{"formula": "SiN2", "sg": "No. 205", "case": "uniaxial strain ∥ [001]: -1.2%", "xc": "mBEEF", "volume [Å³ per atom]": 7.2}
{"formula": "divanadium nitride (V2N)", "sg": "No. 136", "xc": "WC", "volume [Å³ per atom]": 10.5}
{"formula": "NbSeS", "sg": "Pm", "xc": "rev-vdW-DF2", "volume [Å³ per atom]": 20.3}
{"formula": "zinc-blende SiGe", "sg": "No. 216", "case": "uniaxial strain ∥ [001]: +1%", "xc": "rSCAN", "volume [Å³ per atom]": 21.5}
{"formula": "orthorhombic Sb2Se3", "sg": "Pnma", "experiment": "volume 26.92 Å³/atom (diffraction)", "xc": "r2SCAN+rVV10", "volume [Å³ per atom]": 27.8}
{"formula": "NdSb2O4Cl", "sg": "No. 123", "xc": "r²SCAN", "volume [Å³ per atom]": 16.2}
{"formula": "FeAuAs4", "sg": "P2/m", "xc": "SevenNet-l3i5 (machine-learned potential)", "remark": "doubtful: it relaxed to a cell whose proportions differ from the given one's by over 8%", "volume [Å³ per atom]": 18.5}
{"formula": "KGaS2", "sg": "I-42d", "xc": "LDA", "volume [Å³ per atom]": 23.7}
{"formula": "Ti4AuAsC2", "sg": "P-6m2", "xc": "PBEsol", "volume [Å³ per atom]": 13.2}
{"formula": "TaZrAl4", "sg": "No. 216", "xc": "SCAN", "volume [Å³ per atom]": 16.4}
{"formula": "CrMo2C2", "sg": "R-3m", "xc": "PBEsol", "volume [Å³ per atom]": 10.7}
{"formula": "Au5NiBi", "sg": "P4/mmm", "xc": "r²SCAN", "volume [Å³ per atom]": 19.4}
{"formula": "CuNb", "sg": "No. 221", "xc": "PBEsol", "volume [Å³ per atom]": 14.7}
{"formula": "YPt5", "sg": "No. 8", "xc": "PET-OMat-S (machine-learned potential)", "volume [Å³ per atom]": 17.7}
{"formula": "C14H8Se2", "sg": "No. 61", "case": "at a pressure of 2 GPa", "experiment": "C14H8Se2 (Pbca) at ambient pressure: volume 11.95 Å³/atom (293 K, diffraction)", "xc": "HSE06+D3", "volume [Å³ per atom]": 10.3}
{"formula": "Mn2CoAl", "sg": "No. 216", "case": "-1.5% equibiaxial strain in (110)", "xc": "PBEsol", "remark": "doubtful", "volume [Å³ per atom]": 11.0}